First-principles data

triclinic Sn$_2$Cu$_2$As$_2$PSb (space group No. 1) / DFT (PBEsol) / D(E) averaged from about 0.4 eV below to about 0.4 eV above E$_F$ 0.418 states/eV per atom / ΔE$_{mix}$ vs. C2 Cu$_2$Sn$_2$P$_3$Sb and C2 Cu$_2$Sn$_2$As$_3$Sb -0.916 meV atom⁻¹
monoclinic MoV$_2$Nb$_8$(100) surface (space group No. 12), 7.5 Å thin film / DFT (PBEsol) / calculated VBM–CBM gap 0.0 eV
rhombohedral NbRbCl$_6$(11$\bar{2}$0) surface (space group No. 148), 9.4 Å thin film / HSE06 hybrid DFT / ionisation energy 8.4 eV
In5N2P3 (space group Cm), (010) surface, 7.8 Å film / DFT-LDA / CBM depth below vacuum 4.6 eV
orthorhombic Cr$_2$Se$_2$ClI (space group No. 25), Br dopant on an I site, 1 out of 4 / r2SCAN+rVV10 / a-axis lattice constant 3.626 Å / b 5.024 Å / c 7.922 Å / avg. dopant–NN distance (2 neighbors) 2.505 Å / volume change per atom -1.163 %
monoclinic Cs$_2$Ge$_3$Te$_5$ (space group No. 12) / r2SCAN+rVV10 (remark: doubtful: the gap is so narrow that the bands may be crossed or inverted) / calculated VBM–CBM gap 0.1 eV
tetragonal MoV(100) surface (space group No. 129), 12.2 Å thin film / DFT-LDA (remark: doubtful: it includes the strain energy of another functional's geometry) / specific surface energy 3.6 J m⁻²
Ag4Cu5 (space group P3m1) / r2SCAN meta-GGA / a-axis lattice constant 2.751 Å / c 19.54 Å
monoclinic ZnCd$_4$STe$_4$ (space group No. 5) / PET-MAD-S 1.6 (machine-learned potential) / mean atomic volume 32 Å³/atom
triclinic ReNbS$_4$ (space group No. 2), 2D form, number of layers: 1 / r2SCAN meta-GGA / calculated VBM–CBM gap 0.2 eV [measured: ReNbS4 (alloy, P-6m2): optical gap 1.03 eV (1 layer, FTIR absorption onset)]
monoclinic yttrium disulfide (YS$_2$) (space group No. 12), (010) face, 8.5 Å thin film / HISS+SOC (remark: doubtful: it includes the strain energy of another functional's geometry) / specific surface energy 0.7 J m⁻²
orthorhombic RhZrMg(001) surface (space group No. 62), 12.2 Å thin film / HSE06 hybrid DFT (remark: doubtful: it includes the strain energy of another functional's geometry) / specific surface energy 1.9 J m⁻²
tetragonal Co$_8$Si(110) surface (space group No. 139), 20.8 Å thin film / DFT (PBEsol) / D(E) averaged from about 0.2 eV below to about 0.2 eV above E$_F$ 1.141 states/eV per atom / spin polarisation in the vicinity of the Fermi level -58.50 % / maximum local spin moment 1.660 μB
Pt2SnSb3 (space group Pm) / HSE06 hybrid DFT / D(E) averaged from about 0.4 eV below to about 0.4 eV above E$_F$ 0.203 states/eV per atom
L12 Pt$_3$Co, Rh dopant on a Co site, 1 out of 8 / DFT (PBEsol) / D(E) averaged from about 0.4 eV below to about 0.4 eV above E$_F$ 1.334 states/eV per atom / spin polarisation in the vicinity of the Fermi level -38.02 % / maximum local spin moment 2.005 μB
tetragonal PdFe$_4$Hf$_5$ (space group No. 123) / r2SCAN meta-GGA / formation energy -0.2 eV/atom